Q: What does PBEsol give for the (001) surface of Pd4Ag5 in I4/mmm (6.0 Å film) (remark: doubtful)?
A: The density of states N(E) averaged over approximately E_F ± 0.2 eV is 0.643 states/eV per atom.

Task: estimate the mBEEF result for RaFAt(101) surface in #129 (8.3 Å thick) (remark: doubtful: it includes the strain energy of another functional's geometry).
Answer: surface formation energy 0.30 J m⁻²

Task: estimate the WC result for Sc2FeAg in #123 (remark: doubtful: it includes the strain energy of another functional's geometry).
Answer: ΔH_f -0.26 eV per atom

In experiments on Ti2N (I41/amd), the volume is 12.58 Å³/atom (diffraction).
Task: estimate the PET-MAD-S 1.6 (machine-learned potential) result for δ′-Ti2N in #141.
Answer: atomic volume 12.6 A^3/atom

Task: estimate the HSE06 result for LaAgOSe(100) surface in #129 (6.1 Å thick).
Answer: surface formation energy 0.86 J m⁻²

Q: What does LDA give for cryolite-type Na3FeF6?
A: The calculated widest gap in the density of states around E_F is 1.668 eV and the calculated E_LUMO − E_HOMO is 1.668 eV.

Task: estimate the rSCAN result for Li4Al3GaSe8 in #119 (remark: doubtful: it includes the strain energy of another functional's geometry).
Answer: excess enthalpy over a mechanical mixture of P-4m2 LiGaSe2 and P-4m2 LiAlSe2 0.360 meV atom⁻¹

Q: What does HSE06 give for the (100) surface of YIrPtSi2 in P4/nmm (4.1 Å film)?
A: The calculated band-gap energy is 0.00 eV.